Within DFT-r2SCAN, LiPbN [P4_2/mmc] is found to have an electronic DOS in a window of about ±0.2 eV centered on the Fermi energy of 0.201 states/eV per atom. SnZnTe2 [R-3m] was studied in SevenNet-l3i5 (machine-learned potential), where its V/N equals 28.2 Å3/atom. Within DFT-r2SCAN, Pt2Mo-type VNi2 ((100) biaxial strain, ε = -1%) is found to have an a of 2.531 Å, a lattice parameter b of 3.498 Å, a length of lattice vector c of 7.467 Å, a mass density of 8.458 g/cc, an average nearest-neighbour interatomic distance of 2.478 Å and a minimum first-shell distance around V of 2.478 Å. Measurements on VNi2 (Immm) find a = 2.559, b = 3.549, c = 7.641 Å (diffraction, on the paper's own axes). Within DFT-PBEsol, Rb2AgPO4 [P2_1/m] is found to have an enthalpy of formation of -1.86 eV atom⁻¹. Within SevenNet-0 (machine-learned potential), HfGe [Fm-3m] is found to have a Hill shear modulus of 32.85 GPa, an isotropic Young's modulus in the Voigt–Reuss–Hill (VRH) scheme of 89.33 GPa, a C11 of 232.2 GPa, a C12 of 42.93 GPa, a C44 of 13.10 GPa and a Poisson's ratio (Hill) of 0.360. Within DFT-PBEsol, beta1-NiZn (uniaxially strained by -1.5% along [100]) is found to have a V/N of 11.5 Å3/atom. When unstrained NiZn (P4/mmm) is measured, the volume is 12.19 Å³/atom (diffraction). rhombohedral BiAlO3 [R3c] (at 2.5 GPa) was studied in r2SCAN+rVV10, where its V/N equals 10.8 Å3/atom. Ni3Cu [P-6m2] was studied in DFT-PBEsol, where its free-carrier plasma energy in the c direction equals 5.007 eV, its orientation-averaged ρλ product equals 6.378 10⁻¹⁶ Ω m², its in-plane ρλ product equals 5.748 10⁻¹⁶ Ω m² and its (ρλ)_c equals 8.171 10⁻¹⁶ Ω m². Al4PAs2Sb [Pm] ((010) biaxial strain, ε = -0.75%) was studied in GFN1-xTB (tight binding), where its strain energy equals 0.937 meV atom⁻¹ and its average in-plane stress (tensile positive) equals -0.893 GPa. Within PET-MAD-S 1.6 (machine-learned potential), Pb3Zr2SnO9 [P4/mmm] (at 4 GPa) is found to have a V/N of 13.8 Å3/atom. Within CHGNet 0.3.0 (machine-learned potential), LaSbAl2O6 [R32] (remark: without LO-TO splitting) is found to have a highest-frequency Γ mode without LO–TO splitting of 679 cm⁻¹. lithium indate [R-3m] (uniaxially strained by -0.75% along [0001]) was studied in LAK, where its theoretical electronic band gap equals 3.13 eV. As measured, LiInO2 (I41/amd) has an optical gap of 4.0 eV (from a Tauc plot, at an unstated temperature, by diffuse reflectance, on a powder).